Ge2 La1 Mg1 Rh1 in I-4m2, substitutional Ba on the La site, 1 of 5 replaced by DFT (PBEsol) → substitution energy 1.51 eV
neptunium dodecaboride in Fm-3m, (001) surface plane, t_film = 3.7 Å by DFT (PBEsol) → calculated band-gap energy 0.00 eV
zinc monoxide in Pnma, (100) surface plane, t_film = 8.5 Å by r2SCAN+D3(BJ)-ATM → E_vac − E_VBM 6.09 eV [experiment: ZnO (P63mc): ionisation energy 8 eV (approximate)]
Ti2Mo2SSe7 in P3m1 by GFN1-xTB (tight binding) (remark: doubtful: it relaxed to a cell whose proportions differ from the given one's by over 8%) → density of states N(E) averaged over approximately E_F ± 0.4 eV 0.627 states/eV per atom
iodine(I) chloride in Cm by r2SCAN+D3(BJ) → lattice parameter a 8.776 Å, b 7.095 Å, unit cell dimension c 6.085 Å
Ni2 P1 Te2 in P63/mmc, isolated sheet, 2 layers thick by HSE06+D3(BJ) → calculated band-gap energy 0.00 eV
Mg2 N1 Sr6 in Fm-3m, neutral interstitial Sr, supercell of 36 atoms by r2SCAN meta-GGA → largest host-atom relaxation distance 1.182 Å
Ga4 In1 P4 Sb1 in Imm2, neutral Ga-on-P antisite defect (next to 4 Ga), 30-atom supercell, elemental reference states by HSE06 hybrid DFT (remark: doubtful: it includes the strain energy of another functional's geometry) → ΔE_f 2.63 eV
C4 Cr1 Mo1 W2 in P-62m by PET-OMat-S (machine-learned potential) → cell volume per atom 10.0 Å3/atom
Sc2InN3 in Pmmm, neutral N vacancy (site 4 of 4), 48-atom cell, from the pure elements by PET-OMat-S (machine-learned potential) → ΔE_f 3.79 eV
S7 Y8 in I4/mmm by DFT (PBEsol) → calculated electronic gap between occupied and empty levels 0.000 eV
Co1 O6 Se1 Sr1 in P312, (11-20) surface plane, t_film = 7.3 Å by DFT (PBEsol) → E_vac − E_VBM 6.19 eV
epsilon-Fe2N-type tungsten hemicarbide, substitutional Cd on the W site, 1 of 18 replaced by r2SCAN+SOC → density of states N(E) averaged over approximately E_F ± 0.4 eV 0.459 states/eV per atom
Ge2 Mg1 O12 Si2 Zn3 in P1 by DFT (PBEsol) → cell volume per atom 11.3 Å3/atom
Al4 Mg1 Y1, slab model of the (100) surface, film thickness ca. 9 Å, Miller–Bravais indices {11-20} in the hexagonal parent, Cd substitution at the outermost Mg positions by HSE06 hybrid DFT → density of states N(E) averaged over approximately E_F ± 0.2 eV 0.370 states/eV per atom
tetragonal potassium metaniobate, substitutional Eu on the K site, 1 of 6 replaced by HSE06 hybrid DFT (remark: doubtful: the cell isn't fully relaxed) → calculated widest band gap in the vicinity of the Fermi level 2.200 eV, calculated electronic gap between occupied and empty levels 0.000 eV, net μ_spin per cell 6.75 μB, maximum spin magnetic moment on a single atom 6.848 μB
Au3 Ni1 in P4/mmm by DFT (PBEsol) → density of states N(E) averaged over approximately E_F ± 0.4 eV 0.914 states/eV per atom
ScCrO4 in I41/amd by TASK → density of states N(E) averaged over approximately E_F ± 0.4 eV 0.368 states/eV per atom, spin polarisation of the electronic states near the Fermi level 99.91 %, maximum spin magnetic moment on a single atom 1.103 μB
FeB-type hafnium monosilicide by r2SCAN meta-GGA → lattice parameter a 6.858 Å, b 3.772 Å, unit cell dimension c 5.221 Å, crystal density 10.16 g/cm³, mean nearest-neighbour distance 2.576 Å, mean separation ⟨d⟩ between hafnium and its 7 closest neighbors 2.744 Å [experiment: a = 6.889, b = 3.772, c = 5.223 Å (diffraction, on the paper's own axes), density 10.27 g/cm³ (FeB type)]
rock-salt SnTe in Fm-3m, Pt substituting for Sn, 1 in 16 by HSE06 hybrid DFT (remark: doubtful: it includes the strain energy of another functional's geometry) → substitution energy 1.28 eV
Ga1 Mo1 O3 in C2/c by PBEsol+DMFT (remark: not the ground state) → max. long-lived d moment (PM state) 2.788 μB, maximum short-time (τ = 0) d-shell moment 2.943 μB
TiAu4 in C2/m, Pb substituting for Au, 1 in 24 by PET-OMat-S (machine-learned potential) → substitution energy 1.56 eV
CaPtGe in P-62m by rev-vdW-DF2 → density of states N(E) averaged over approximately E_F ± 0.2 eV 0.430 states/eV per atom
LiZnCl3 in C2/m, sheet, 1 layer by r2SCAN+D3(BJ) → CBM depth below vacuum 2.77 eV